DFT results

r2SCAN+U predicts that NaCuF₂ [R-3m, #166] has an E_form of -2.1 eV/atom. DFT-r2SCAN gives LuHf7Os8 [Pm-3m] an E_form of -0.7 eV/atom. DFT-r2SCAN gives Ca₃MgB₈O₁₆ [P2₁, #4] an E_form of -2.9 eV/atom. HSEsol gives CdZnP₄ [Pna2₁, #33] an E_form of -0.2 eV/atom. DFT-r2SCAN predicts that MgInAlS4 [I-4] has an E_form of -1.2 eV/atom. DFT-r2SCAN gives Zn3WN4 [P-43m] an E_form of -0.4 eV/atom. DFT-r2SCAN gives BiAuO₂ [P2₁2₁2₁, #19] an E_form of -0.8 eV/atom. DFT-r2SCAN gives L12 TiPd₃ an E_form of -0.6 eV/atom. In the lab, TiPd3 (P63/mmc) shows a formation enthalpy of -260 kJ/mol, or -0.674 eV per atom. DFT-r2SCAN predicts that Cr₃Re₂C₄ [R3m, #160] has an E_form of 0.1 eV/atom. r2SCAN+rVV10 predicts that TlAlO₂ [Ima2, #46] has an E_form of -2.4 eV/atom. DFT-r2SCAN predicts that LiBa₂AlSi₂ [Ibam, #72] has an E_form of -0.5 eV/atom. r2SCAN+rVV10 gives KSi₃As₃ [Cmc2₁, #36] an E_form of -0.3 eV/atom. DFT-r2SCAN gives PtAlGe [F-43m, #216] an E_form of -0.7 eV/atom. r2SCAN+rVV10 predicts that CaSb₂S₄ [C2/m, #12] has an E_form of -0.9 eV/atom. r2SCAN+U predicts that Li₂ZnTiO₄ [Pmn2₁, #31] has an E_form of -2.6 eV/atom. DFT-HSE06 gives InAl₄P₅ [I-4, #82] an E_form of -0.7 eV/atom.